{"formula": "RbMgSbBr6", "sg": "P312", "xc": "hybrid DFT (HSE06)", "calculated bandgap energy [eV]": 3.8}
{"formula": "HfTiS2Se2", "sg": "C2/m", "xc": "rVV10", "volume per atom [Å³/atom]": 23}
{"formula": "SrCaPb4Sn2Te8", "sg": "I4/mmm", "xc": "DFT-PBEsol", "volume per atom [Å³/atom]": 33}
{"formula": "intermetallic Pt3CuAl2", "sg": "P4/mmm", "case": "neutral Cu_Al defect, 24-atom cell, from the pure elements", "xc": "MS-PBEl", "remark": "doubtful: it includes the strain energy of another functional's geometry", "defect formation energy [eV]": 1.2}
{"formula": "rubidium platinum sulfide Rb2Pt3S4", "sg": "Fmmm", "xc": "DFT (r2SCAN)", "a-axis lattice constant [Å]": 6.406, "b-axis length [Å]": 10.92, "unit-cell parameter c [Å]": 13.08, "measured": "a = 6.39, b = 10.84, c = 13.3 Å (diffraction, on the paper's own axes)"}
{"formula": "In4N3P", "sg": "Pm", "case": "neutral P_i defect, 32-atom cell, from the pure elements", "xc": "r2SCAN+D3(BJ)", "defect formation energy [eV]": 2.2}
{"formula": "La4Se3S5", "sg": "P1", "xc": "MACE-MPA-0 (machine-learned potential)", "bulk modulus B [GPa]": 70}
{"formula": "RbCdSbBr6", "sg": "P312", "xc": "PET-OMat-S (machine-learned potential)", "bulk modulus B [GPa]": 11}